orthorhombic FeKCl3 (Pnma) / MACE-MPA-0 (machine-learned potential) / volume: 25.1 Å³/atom [measured: volume 23.71 Å³/atom (diffraction)]
BaCd2S3 (Cmmm) / PBE+rVV10L / density of states within about 0.2 eV of the Fermi level: 0.098 states/eV per atom
SrSnO3 (P4/mbm), +0.8% biaxial strain in the (001) plane / PBEsol+D3 / calculated band gap: 1.04 eV [measured: unstrained SrSnO3 (Pnma): optical gap 4.1 eV (roughly, an indirect gap, at an unstated temperature)]
tetragonal TiNbBa2O6 (P4/mmm) / MACE-MPA-0 (machine-learned potential) / lowest optical phonon at the zone centre (negative if imaginary): -98.69 cm⁻¹
cubic FeLaO3 (Pm-3m), at 6 GPa / CHGNet 0.3.0 (machine-learned potential) / volume: 11.9 Å³/atom [measured: FeLaO3 (Pnma) at ambient pressure: volume 12.10 Å³/atom (50 K, diffraction)]
trigonal ZnHgSTe (P3m1), at 3 GPa / GGA-PBEsol / change in volume: -5.277 %
rhombohedral In3B2PSb4 (R3m) / GGA-PBE / formation energy: 0.27 eV/atom
zinc blende GeC (F-43m) / PET-OMAD-S (machine-learned potential) (remark: without LO-TO splitting) / highest zone-center phonon: 656 cm-1
wurtzite InSb (P63mc) / DFT-LDA / volume: 34.0 Å³/atom [measured: InSb (F-43m): volume 34.12 Å³/atom (diffraction)]
rhombohedral TiTaSi2 (R-3m) / GGA-PBE / volume: 16.7 Å³/atom
B2 PtSc (Pm-3m) / GGA-PBE / volume: 18.0 Å³/atom [measured: volume 17.48 Å³/atom (diffraction)]
rhombohedral InAuSTe (R3m) / PET-OMAD-S (machine-learned potential) / bulk modulus: 46 GPa
orthorhombic Sb3N5 (Cmcm), +1.2% uniaxial strain along [001] / GGA-PBEsol / volume: 13.8 Å³/atom
trigonal In4TeSe2S (P3m1), -2.4% uniaxial strain along [1-100] / PBE+D3(BJ) / mean transverse strain: 0.659 %
tetragonal Al2ZnGeO6 (I4/m) / GGA-PBEsol / volume: 10.7 Å³/atom
hexagonal Pt10SrBa (P6/mmm), -1% biaxial strain in the (0001) plane / GGA-PBE / volume: 19.2 Å³/atom
trigonal Al2Ti4CN (P-3m1), on the lattice of Zr4Al2CN / WC / calculated band gap: 0.00 eV
tetragonal CrO (P42/mmc), +1.6% biaxial strain in the (001) plane, other dimensions held / r²SCAN (remark: doubtful) / hole mass (harmonic mean over directions): 4.483 m_e
orthorhombic SnCu2Au (Pmmn), +2.25% shear strain between [001] and [010] / DFT-LDA / density of states within about 0.2 eV of the Fermi level: 0.262 states/eV per atom
rokühnite (H4FeO2Cl2), +1% biaxial strain in the (010) plane / PBEsol+U / magnetic moment: 0.44 μB/atom [measured: unstrained H4FeO2Cl2 (C2/m): saturation moment per atom 0.4722 μB (in a saturating field, 4 K, static-field magnetization)]
MgCd2ZnTe4 (Cm) / r²SCAN / hole mass (harmonic mean over directions): 0.281 m_e
tetragonal Al5CuMoW (P4/mmm), +1.6% biaxial strain in the (001) plane / revTPSS (remark: doubtful) / density of states within about 0.2 eV of the Fermi level: 0.129 states/eV per atom
WReS3Te (P3m1) / DFT-LDA (remark: doubtful: it includes the strain energy of another functional's geometry) / formation energy: -0.59 eV/atom
cubic Ga3AlP4 (P-43m), on the lattice of AlIn3P4 / GGA-PBEsol / electron effective mass: 0.06 m_e